cubic antiperovskite Ca₃BiN, (110) face
functional: DFT-r2SCAN
surface energy σ: 0.99 J m⁻²

SrNi3Ge2 (space group P63/mmc), (0001) surface
functional: DFT-r2SCAN
H₂O adsorption energy (r2SCAN): -1.08 eV
NH₃ adsorption energy (r2SCAN): -0.78 eV
adsorption energy of H₂O relative to that of NH₃ at the r²SCAN level: -0.295 eV

Pb₃As₂Te₂S₄ (space group R3̄m, no. 166)
functional: r²SCAN+rVV10
volume: 25.9 Å³ per atom

HgCd₂Te₂Se (space group Cmc2₁, no. 36)
functional: r²SCAN+rVV10
E_f: -0.43 eV/atom

Sr2Zn3O5 (space group Immm)
functional: DFT-HSE06
calculated min. direct gap: 2.61 eV

Ba2ZnTeO6 (space group R-3m)
functional: DFT-HSE06
calculated min. direct gap: 3.95 eV

NbW₂B₄ (space group Immm, no. 71)
functional: DFT-r2SCAN
E_f: -0.53 eV/atom

BaVN₂ (space group Cmce, no. 64)
functional: r²SCAN+rVV10
E_f: -1.35 eV/atom

rock-salt zirconium nitride, (100) face
functional: the study of adsorption in HSE06+D4 (starting from r²SCAN's structures)
E_ads(H) from HSE06+D4: -0.31 eV

ordered Hf₀.₈₇₅Ti₀.₁₂₅O₂ (space group P1, no. 1), spin polarization neglected
functional: r²SCAN0
calculated band-gap energy: 5.85 eV

NaZnGe (space group Imm2, no. 44), (010) face, slab: large
functional: BEEF-vdW, on RPBE's structures
remark: relaxed again to a volume 11% larger than its try's
adsorption energy ΔE_H calculated with the BEEF-vdW functional: -0.19 eV

inverse trirutile Cr₂WO₆ (space group P4₂/mnm, no. 136)
functional: DFT-HSE06
HSE06 bulk modulus: 237 GPa
shear modulus (HSE06): 121 GPa
modulus of elasticity (HSE06): 310 GPa

KSrVO₄ (potassium strontium vanadate) (space group Pnma, no. 62)
functional: DFT-r2SCAN
volume: 15.4 Å³ per atom
lab value: volume = 15.30 Å³/atom (diffraction)

MnRuAs₄ (space group P2/m, no. 10)
functional: DFT-r2SCAN
E_f: -0.33 eV/atom

Mn₂Ti₃O₈ (space group C2/m, no. 12)
functional: DFT-HSE06
calculated min. direct gap: 3.18 eV
crystallographic density Dx: 4.33 g/cc
formation energy ΔEcp relative to the most competing phases: 30 meV per atom

Rb₃Y(BO₃)₂ (space group Pnnm, no. 58)
functional: DFT-r2SCAN
modulus of rigidity (G): 33 GPa
Young's modulus E: 87 GPa